Task: estimate the HSE06 result for zinc-blende cadmium(II) telluride in F-43m (uniaxial strain ∥ [111]: +0.5%).
Answer: theoretical smallest direct gap 1.388 eV
As measured, unstrained CdTe (F-43m) has a band gap of 1.44 eV.

Task: estimate the SevenNet-0 (machine-learned potential) result for PrRu3B2 in P6/mmm (-3% biaxial strain in the (0001) plane).
Answer: ΔE vs. the undeformed cell 26.27 meV atom⁻¹ and average of the two in-plane principal stresses (tension taken as positive) -10.53 GPa

Task: estimate the PBE+U result for GdCrB4 in Pbam.
Answer: volume per atom 10.0 Å³/atom

Task: estimate the r²SCAN result for FeNiSe2 in P-3m1.
Answer: density of states within about 0.2 eV of the Fermi energy 0.999 states/eV per atom and mean magnitude of the group velocity on the Fermi surface 2.569 10⁵ m/s